First-principles data

## MnTiN₂ (Pna2₁)
r2SCAN meta-GGA results
largest atomic magnetic moment: 3.72 μB
volume magnetization μ_0M: 0.00 T
energy advantage of parallel spin alignment over the best alternative arrangement: -197 meV per magnetic atom

## CuFeF6 (Pn-3)
r2SCAN+U results
ρ_calc: 3.88 g/cm^3
E_hull (compound itself excluded from the hull): 6 meV atom⁻¹

## K₂OsI₆ (P4/mnc)
r2SCAN+rVV10 results
atomic volume: 37.3 Å³ per atom

## V₃NiSb₄ (Pma2)
r2SCAN meta-GGA results
largest atomic magnetic moment: 2.18 μB
volume magnetization μ_0M: 0.00 T
abs(P(E_F)): 0.0 %
energy advantage of parallel spin alignment over the best alternative arrangement: -216.7 meV per magnetic atom

## CaPtB (P2₁3)
GGA-PBE results
ρ_calc: 7.94 g/cm^3
E_hull (compound itself excluded from the hull): 103 meV atom⁻¹
crystal binding energy relative to isolated atoms: 5.17 eV atom⁻¹
DOS at the Fermi level: 0.69 per eV per atom

## Mn₂Pt₃(CN)₆ (R3̄)
GGA-PBEsol results
largest atomic magnetic moment: 3.79 μB
volume magnetization μ_0M: 0.00 T
abs(P(E_F)): 0.0 %
energy advantage of parallel spin alignment over the best alternative arrangement: -116 meV per magnetic atom

## Sr₃CoO₅ (P6₃mc)
r2SCAN+U results
remark: the magnetic order is undecided
net spin moment: 0.56 Bohr magnetons per atom

## cobalt oxide hydroxide (CoO(OH)) (Pca2₁)
r2SCAN+rVV10 results
net spin moment: 0.00 Bohr magnetons per atom

## KPdRhF₆ (R3)
r2SCAN meta-GGA results
largest atomic magnetic moment: 1.35 μB
volume magnetization μ_0M: 0.17 T
energy advantage of parallel spin alignment over the best alternative arrangement: 23 meV per magnetic atom

## Ca₂ScAlO₅ (Ima2)
r2SCAN meta-GGA results
net spin moment: 0.00 Bohr magnetons per atom

## monoclinic nickel(II) tungstate
r2SCAN meta-GGA results
atomic volume: 10.6 Å³ per atom
observed: volume = 10.65 Å³/atom (diffraction)

## LuCu₅S₄ (P2/c)
r2SCAN meta-GGA results
E_form: -0.72 eV atom⁻¹

## KAg₂Br₃ (Immm)
r2SCAN+rVV10 results
E_form: -0.91 eV atom⁻¹

## Li₃Sn (R3̄m)
r2SCAN meta-GGA results
E_form: -0.43 eV atom⁻¹

## K₄As₂O₇Br₂ (C2)
GW (G0W0@HSE06) results
calculated bandgap energy: 4.85 eV

## KHgAs (P6₃/mmc)
r2SCAN meta-GGA results
E_form: -0.46 eV atom⁻¹

## CeNiF₆ (R3̄)
r2SCAN+U results
remark: the magnetic order is undecided
net spin moment: 0.25 Bohr magnetons per atom

## Sc₃Zr₁₅In₂ (Pm)
r2SCAN meta-GGA results
net spin moment: 0.07 Bohr magnetons per atom

## Na₂CaPbO₄ (C2/m)
r2SCAN meta-GGA results
net spin moment: 0.00 Bohr magnetons per atom

## lead(II) sulfide (PbS) (Cmcm), start: r²SCAN
GW (G0W0@r2SCAN) results
calculated bandgap energy: 1.77 eV
observed: PbS (Fm-3m): band gap = 0.41 eV (bulk)

## LaCuGa₂ (Cmcm)
r2SCAN+rVV10 results
atomic volume: 20.1 Å³ per atom

## LiPbBr₃ (R3c), gap: HSE06
the Bethe-Salpeter equation (on r2SCAN's bands, from HSE06's gap) results
first optically allowed excitonic transition energy (using the HSE06 bandgap): 3.75 eV

## bismuthinite (Bi2S3) (Pnma)
r2SCAN+D4 results
net spin moment: 0.00 Bohr magnetons per atom

## Na₂Co₅O₁₀ (C2/m)
r2SCAN+U results
ρ_calc: 4.40 g/cm^3
E_hull (compound itself excluded from the hull): 23 meV atom⁻¹